DFT results

SrBaO4 (C2/m); MACE-MPA-0 (machine-learned potential); atomic volume: 16.1 Å^3/atom
Na2S (P42/mnm); HSE06; atomic volume: 27.4 Å^3/atom [measured: Na2S (Fm-3m): volume = 23.39 Å³/atom (diffraction)]